First-principles data

When Pb3TeO6 in P21/m is calculated with PBE0@PBE, the calculated smallest direct gap is 3.080 eV.

We ran MACE-MPA-0 (machine-learned potential) on WTa$_{5}$ in P2/m and found that its average volume per atom is 17.8 A^3/atom.

We ran HSE06@PBE on cubic GaN (ε$_{biax}$ = +3% in the (110) plane, all other strains zero) and found that its calculated smallest direct gap is 2.428 eV. In experiments on unstrained GaN (zincblende, F-43m), the band gap is 3.3 eV (low temperature).

We ran DFT (PBE) on KLiTa$_{2}$O$_{6}$ in Cmmm and found that its average volume per atom is 12.7 A^3/atom.

When AuSbV2O7 in C2 (-1.5% biaxial strain in the (001) plane) is calculated with DFT (PBEsol) (remark: doubtful), the effective mass of electrons is 1.76 m_0.

We ran PW91 on LuAl3C3 in P63/mmc (remark: doubtful: it includes the strain energy of another functional's geometry) and found that its E$_{form}$ is -0.41 eV atom⁻¹.

We ran PET-OMat-S (machine-learned potential) on Ge3Si in P3m1 and found that its E$_{form}$ is 0.02 eV atom⁻¹.

When MoCo2 in P63/mmc is calculated with DFT (PBEsol), the compression modulus is 299 GPa.

We ran revPBE on SrCuOF in P4/nmm and found that its average volume per atom is 14.4 A^3/atom.

When c-Si is calculated with DFT (r2SCAN), the average volume per atom is 20.2 A^3/atom. In experiments on Si (Fd-3m), the volume is 20.02 Å³/atom (diffraction).

We ran DFT (r2SCAN) on wurtzite AlAs in P6$_{3}$mc (under biaxial strain of -3% in the (0001) plane) and found that its total energy per atom referenced to zero strain is 24.22 meV per atom and its mean in-plane normal stress in the tension-positive convention is -5.834 GPa.

When ordered HgSe$_{0.8}$Te$_{0.2}$ in I$\bar{4}$m2 (ε_[001] = -2%, uniaxial) is calculated with DFT (r2SCAN), the calculated band gap is 0.00 eV.

When KLiNb$_{2}$O$_{6}$ in R3m (under biaxial strain of +0.8% in the (0001) plane) is calculated with DFT (r2SCAN), the total energy per atom referenced to zero strain is 0.807 meV per atom and the mean in-plane normal stress in the tension-positive convention is 1.062 GPa.

We ran DFT (PBE) on NaSr$_{2}$OsS$_{6}$ in Fm$\bar{3}$m (under 6 GPa) and found that its mean density of states in a window of roughly ±0.2 eV centred on E$_{F}$ is 0.822 states/eV per atom.

When ZnGeN$_{2}$ in P$\bar{6}$m2 (under 4 GPa) is calculated with DFT-LDA, the average volume per atom is 11.9 A^3/atom. When ZnGeN2 (Pna21) at ambient pressure is measured, the volume is 11.40 Å³/atom (diffraction).

We ran DFT (PBEsol) on MnP in Pnma and found that its mean density of states in a window of roughly ±0.4 eV centred on E$_{F}$ is 0.711 states/eV per atom, its spin polarization P close to the Fermi level is -20.96 % and its largest local spin magnetic moment μ$_{spin}$ is 1.317 Bohr magnetons. In experiments on MnP (Pnma), the ordered moment is 1.3 μB (for Mn).